Within r2SCAN meta-GGA, tetragonal AuBe2 (space group I4/mmm) is found to have a density of 9.64 g/cm³, an energy above competing phases of 146 meV/atom, a cohesive energy of 3.66 eV/atom and a states at Fermi level of 0.29 per eV per atom.

Within DFT (PBE), LaGa2 (space group P6/mmm) is found to have a density of 6.38 g/cm³, an energy above competing phases of -67 meV/atom, a cohesive energy of 3.86 eV/atom and a states at Fermi level of 0.53 per eV per atom.

Within HSE06 hybrid DFT, hexagonal MoTe2 is found to have a calculated least direct gap of 1.44 eV. Experiment gives it a smallest direct gap of 1.06 eV (roughly, as the A exciton's energy, at an unstated temperature, by spectroscopic ellipsometry, on exfoliated multilayer flakes).

MgMn4Te5 (space group I-4) was studied in r²SCAN+rVV10, where its volume equals 31.4 Å³ per atom.

Within r2SCAN meta-GGA, orthorhombic HfCuSi (space group Pnma) is found to have a volume of 15.0 Å³ per atom.

cubic MnCoRhSi (space group F-43m) was studied in r2SCAN meta-GGA, where its energy of formation equals -0.60 eV per atom.

Within r²SCAN+rVV10, RbNaAu2O4 (space group Cmmm) is found to have a volume of 17.1 Å³ per atom.

orthorhombic Cs2S2 (space group Immm) was studied in derived from G0W0 with the Bethe-Salpeter equation (from r²SCAN), where its calculated mismatch between the optical gap and 3.9 eV equals 1.18 eV.

tetragonal TlNiCoSe2 (space group I-4m2) was studied in r2SCAN meta-GGA, where its net moment equals 0.00 μB per atom.

Within r²SCAN+rVV10, tetragonal CsNa4Br5 (space group I4mm) is found to have an energy of formation of -1.76 eV per atom.

Within r2SCAN meta-GGA, rhombohedral KCr2O3 (space group R-3m) is found to have a calculated band gap of 0.00 eV.

Tl2CaGeTe4 (space group I-42m) was studied in r²SCAN+rVV10, where its volume equals 32.6 Å³ per atom.

Within PBEsol, on the structure from r²SCAN+D4, of the electrons alone, Si6I7Br7 (space group P1) is found to have a refractive index in PBEsol of 1.958 and a birefringence in PBEsol of 0.077.

spinel CdIn2O4 (space group Fd-3m) was studied in r²SCAN+U, where its volume equals 13.9 Å³ per atom. Measurements on it find a volume of 13.75 Å³/atom (diffraction).

rhombohedral Sc3US4 (space group R-3m) was studied in r²SCAN+rVV10, where its energy of formation equals -2.04 eV per atom.

Within r2SCAN meta-GGA, tetragonal LiMn2PdN (space group P4/mmm) is found to have a density of 6.56 g/cm³, an energy above competing phases of 17 meV/atom, a cohesive energy of 3.96 eV/atom and a states at Fermi level of 0.12 per eV per atom.

orthorhombic Ba2LaInSe5 (space group Cmc21) was studied in r2SCAN meta-GGA, where its density equals 5.38 g/cm³, its energy above competing phases equals 0 meV/atom and its cohesive energy equals 4.51 eV/atom.

monoclinic AgTiF6 (space group P21/c) was studied in r²SCAN+U, where its largest atomic moment equals 0.47 μB, its magnetisation equals 0.00 T and its lead of parallel spins over the best other order equals -64 meV per magnetic atom.

monoclinic Ba3Fe4MoO12 (space group C2) was studied in r²SCAN+U, where its net moment equals 0.00 μB per atom.

Within diffusion Monte Carlo on cohesion (with LDA's fixed nodes, against r²SCAN+rVV10), β-Mg3As2 is found to have a correction by diffusion Monte Carlo to the cohesive energy of -0.28 eV per atom.

TlAuS2 (space group Cmcm) was studied in r2SCAN meta-GGA, where its net moment equals 0.00 μB per atom.

cubic NbV2Al (space group Fm-3m) was studied in r2SCAN meta-GGA, where its density equals 5.94 g/cm³, its energy above competing phases equals -57 meV/atom and its cohesive energy equals 5.18 eV/atom.

Within PBEsol+DMFT at 600 K, paramagnetic, ZnCo4O8 (space group F-43m) (double counting: following, kelvin: 600) is found to have a paramagnet's gap by DMFT of 0.0 eV, a mass enhancement by DMFT of 1.7, an electronic heat capacity coefficient γ by DMFT, per formula unit of 82.3 mJ/(mol K²), a paramagnet's largest lasting local moment along one axis by DMFT of 0.5 μB and a largest instantaneous local moment along one axis by DMFT of 1.35 μB.

hexagonal LiLuSn (space group P63mc) was studied in r2SCAN meta-GGA, where its shear modulus equals 49.7 GPa and its Young's modulus equals 117 GPa.

rhombohedral RaPbBr4 (space group R-3m) (start: r²SCAN) was studied in G₀W₀@r²SCAN, where its least direct gap by G0W0 from r2SCAN equals 5.63 eV and its excess of the least direct gap over the band gap by G0W0 from r2SCAN equals 0.15 eV.

orthorhombic Cs6PtTe2 (space group Immm) was studied in DFT (PBE), where its density equals 4.12 g/cm³, its energy above competing phases equals 9 meV/atom and its cohesive energy equals 2.33 eV/atom.

Within r²SCAN+rVV10, trigonal Ag2PdF6 (space group P-3m1) is found to have a calculated band gap of 1.45 eV.

Within r2SCAN meta-GGA, tetragonal CeCo2Si2 (space group I4/mmm) is found to have a net moment of 0.08 μB per atom.

Within PBE0, M'-type YTaO4 is found to have a band gap by PBE0 of 6.47 eV. In the lab, it shows an optical gap of 5.1 eV (at an unstated temperature, from absorption and luminescence, on a powder).

Within r2SCAN meta-GGA, cubic LiCaMn6O8 (space group Fm-3m) is found to have a net moment of 0.60 μB per atom.

Within r²SCAN+U, orthorhombic Ba2FeO4 (space group Cmce) is found to have a density of 6.18 g/cm³.

triclinic Li2Ag4(CO3)3 (space group P1) was studied in r²SCAN+D4, where its density equals 5.06 g/cm³ and its energy above competing phases equals 32 meV/atom.